DFT results

When quartz (silicon dioxide) (P3<sub>1</sub>21) is calculated with PBE, the volume is 13.4 Å³ per atom. Experimentally, it has a volume of 13.03 Å³/atom (diffraction).
We ran CHGNet 0.3.0 (machine-learned potential) on corundum-type Ti2O3 (R-3c) and found that its volume is 10.6 Å³ per atom. Experiment gives it a volume of 10.53 Å³/atom (diffraction).
When monoclinic SnGe<sub>2</sub>N<sub>4</sub> (P2<sub>1</sub>/m) is calculated with PET-OMAD-S (machine-learned potential), the volume is 13.7 Å³ per atom.
We ran PET-OMAD-S (machine-learned potential) on Pt2GeSi (P21/c) and found that its volume is 15.5 Å³ per atom.
We ran PBE on orthorhombic IrSnO<sub>4</sub> (iridium tin oxide) (Cmmm) and found that its volume is 11.9 Å³ per atom.
We ran rigid-ion Morse (force field) on tetragonal SrMgSnZrO<sub>6</sub> (I-4) and found that its volume is 12.9 Å³ per atom.
When orthorhombic ordered InP<sub>0.6</sub>Sb<sub>0.4</sub> (Imm2) is calculated with r2SCAN, the volume is 29.2 Å³ per atom.
When tetragonal In<sub>5</sub>P<sub>2</sub>As<sub>2</sub>Sb (I-4m2) is calculated with MACE-MPA-0+D3(BJ) (machine-learned potential), the volume is 28.6 Å³ per atom.
We ran MACE-MPA-0 (machine-learned potential) on rhombohedral intermetallic YTaMo<sub>3</sub>W (R3m) and found that its volume is 18.4 Å³ per atom.
We ran PBEsol on tetragonal NbZrO<sub>4</sub> (niobium zirconium oxide) (P4/mmm) and found that its volume is 10.5 Å³ per atom.
We ran Stillinger-Weber (force field) on monoclinic ordered HgSe<sub>0.4</sub>Te<sub>0.6</sub> (C2) and found that its volume is 31.4 Å³ per atom.
When LaY2ScO6 (R3) is calculated with AM05, the volume is 14.0 Å³ per atom.